{"compound": "RhPd", "space_group": "R-3m, #166", "system": "under biaxial strain of +0.75% in the (0001) plane", "method": "PBEsol", "unit-cell parameter a [Å]": 2.732, "c [Å]": 26.34, "density [g/cm^3]": 12.25, "avg. NN distance r_NN [Å]": 2.668, "shortest bond length from Pd to its first coordination sphere [Å]": 2.716, "longest Pd bond length in the first coordination shell [Å]": 2.760}
{"compound": "CrFeCoSi", "space_group": "F-43m", "method": "PBE", "remark": "doubtful", "unit-cell parameter a [Å]": 5.657, "density [g/cm^3]": 7.151, "avg. NN distance r_NN [Å]": 2.449, "shortest bond length from Si to its first coordination sphere [Å]": 2.449, "longest Si bond length in the first coordination shell [Å]": 2.449}
{"compound": "spinel tricobalt tetraoxide", "method": "PBEsol", "unit-cell parameter a [Å]": 7.981, "density [g/cm^3]": 6.292, "avg. NN distance r_NN [Å]": 1.899, "observed": "a = 8.083 Å (normal spinel, powder XRD), density 6.07 g/cm³ (cubic, 298 K)"}
{"compound": "LaY3Pt4Bi4", "space_group": "Cm, #8", "system": "under biaxial strain of -1.2% in the (001) plane", "method": "PBEsol", "unit-cell parameter a [Å]": 15.54, "b-axis lattice constant [Å]": 4.684, "c [Å]": 8.295, "density [g/cm^3]": 11.29, "avg. NN distance r_NN [Å]": 2.854, "shortest bond length from La to its first coordination sphere [Å]": 2.927}
{"compound": "NaAuC2N2", "space_group": "R-3", "system": "+0.5% biaxial strain in the (0001) plane", "method": "r2SCAN", "unit-cell parameter a [Å]": 6.508, "c [Å]": 25.50, "density [g/cm^3]": 4.345, "avg. NN distance r_NN [Å]": 1.525, "shortest bond length from C to its first coordination sphere [Å]": 1.168, "longest C bond length in the first coordination shell [Å]": 1.168}
{"compound": "hafnium orthosilicate (HfSiO4)", "space_group": "P2_1, #4", "system": "under biaxial strain of -2% in the (001) plane", "method": "PBEsol", "unit-cell parameter a [Å]": 7.765, "b-axis lattice constant [Å]": 7.792, "c [Å]": 7.921, "density [g/cm^3]": 3.751, "avg. NN distance r_NN [Å]": 1.723, "shortest bond length from Hf to its first coordination sphere [Å]": 1.919, "observed": "unstrained HfSiO4 (hafnon, zircon type, I41/amd): density 6.976 g/cm³ (from X-ray cell)"}
{"compound": "Mo4SSeTe6", "space_group": "P3m1, #156", "system": "+1.5% axial strain in the [11-20] direction", "method": "rev-vdW-DF2", "unit-cell parameter a [Å]": 3.463, "c [Å]": 27.33, "density [g/cm^3]": 7.310, "avg. NN distance r_NN [Å]": 2.649, "shortest bond length from Se to its first coordination sphere [Å]": 2.564, "longest Se bond length in the first coordination shell [Å]": 2.575}
{"compound": "HfZr2TiN4", "space_group": "Pmm2, #25", "system": "under biaxial strain of +1.5% in the (001) plane", "method": "r2SCAN", "unit-cell parameter a [Å]": 3.222, "b-axis lattice constant [Å]": 4.569, "c [Å]": 6.294, "density [g/cm^3]": 8.329, "avg. NN distance r_NN [Å]": 2.225, "shortest bond length from Ti to its first coordination sphere [Å]": 2.191}
{"compound": "HfZrTiO6", "space_group": "P3m1", "method": "PBE", "unit-cell parameter a [Å]": 3.567, "c [Å]": 8.593, "density [g/cm^3]": 7.251, "avg. NN distance r_NN [Å]": 2.128}
{"compound": "Li4Cr3NiO8", "space_group": "C2/m", "method": "PBE+U", "unit-cell parameter a [Å]": 10.23, "b-axis lattice constant [Å]": 5.914, "c [Å]": 5.099, "cell angle beta (conventional cell) [deg]": 109.5}
{"compound": "ordered Sn0.75Ge0.25Se", "system": "2D slab", "method": "PBE", "unit-cell parameter a [Å]": 7.226, "avg. NN distance r_NN [Å]": 2.764, "height difference Δz between the highest and lowest atoms [Å]": 2.490}
{"compound": "Na2Mn2AsSb", "space_group": "P4mm, #99", "method": "PBEsol", "unit-cell parameter a [Å]": 4.160, "c [Å]": 7.246, "density [g/cm^3]": 4.669, "avg. NN distance r_NN [Å]": 2.732, "shortest bond length from Na to its first coordination sphere [Å]": 3.106, "longest Na bond length in the first coordination shell [Å]": 3.631}
{"compound": "PbCd3Se4", "space_group": "Cm, #8", "system": "under biaxial strain of -2.4% in the (100) plane", "method": "LDA", "unit-cell parameter a [Å]": 15.18, "b-axis lattice constant [Å]": 4.232, "c [Å]": 6.813, "density [g/cm^3]": 6.725, "avg. NN distance r_NN [Å]": 2.614, "shortest bond length from Cd to its first coordination sphere [Å]": 2.543}
{"compound": "HoMo2Fe10", "space_group": "Immm, #71", "method": "PBE", "unit-cell parameter a [Å]": 4.716, "b-axis lattice constant [Å]": 8.499, "c [Å]": 8.559}
{"compound": "La2Al3In", "space_group": "Pmm2", "system": "+2% biaxial strain in the (001) plane", "method": "PBEsol", "unit-cell parameter a [Å]": 3.900, "b-axis lattice constant [Å]": 4.786, "c [Å]": 8.068, "density [g/cm^3]": 5.223, "avg. NN distance r_NN [Å]": 2.877, "shortest bond length from In to its first coordination sphere [Å]": 2.743}
{"compound": "Zn4WO7", "space_group": "F-43m", "system": "+2% biaxial strain in the (111) plane", "method": "LDA", "unit-cell parameter a [Å]": 8.457, "density [g/cm^3]": 6.126, "avg. NN distance r_NN [Å]": 1.901, "shortest bond length from O to its first coordination sphere [Å]": 1.864, "longest O bond length in the first coordination shell [Å]": 1.949, "strain perpendicular to the (111) plane [%]": -2.055}